- Mn2VO6 [P42/mnm]: DFT-r2SCAN volume 9 Å³ per atom
- tetragonal Cs₂SnO₂F₂ [I4/mmm, No. 139]: r2SCAN+rVV10 volume 18 Å³ per atom
- CaSiF6 [R-3]: PBE0 volume 15 Å³ per atom
- monoclinic Cs₂Ag₂F₉ [C2/m, No. 12]: r2SCAN+rVV10 volume 18 Å³ per atom
- monoclinic NpAsS [P2₁/m, No. 11]: DFT-r2SCAN volume 22 Å³ per atom
- monoclinic (SCl₂)(POCl₃) [P2₁/m, No. 11]: r2SCAN+D4 volume 27 Å³ per atom
- orthorhombic Rb₂Au₃Hg [Pmma, No. 51]: DFT-r2SCAN volume 29 Å³ per atom
- beta-SrSi₂: DFT-PBE volume 23 Å³ per atom; vs experimental value: volume 22.63 Å³/atom (diffraction)
- cubic CaCO₃ [P2₁3, No. 198]: DFT-r2SCAN volume 12 Å³ per atom; vs experimental value: CaCO3 (R-3c): volume 12.20 Å³/atom (diffraction)
- rhombohedral BeCO₃ [R3̄c, No. 167], nonmagnetic calculation: DFT-PBE volume 7 Å³ per atom
- hexagonal ScAuAl [P6̄m2, No. 187], nonmagnetic calculation: DFT-r2SCAN volume 19 Å³ per atom
- rhombohedral Cs₃Cr₂Cl₉ [R3m, No. 160]: DFT-r2SCAN volume 29 Å³ per atom; vs experimental value: Cs3Cr2Cl9 (P63/mmc): volume 28.91 Å³/atom (diffraction)
- InOF [Fddd]: DFT-HSE06 volume 13 Å³ per atom; vs experimental value: volume 12.48 Å³/atom (diffraction)
- Ac2S3 [Ia-3], no spin: DFT-HSE06 volume 33 Å³ per atom
- monoclinic LiOsWO₆ [P2₁/c, No. 14]: r2SCAN+rVV10 volume 10 Å³ per atom
- cubic W₆Ni₁₆Be₇ [Fm3̄m, No. 225]: DFT-r2SCAN volume 11 Å³ per atom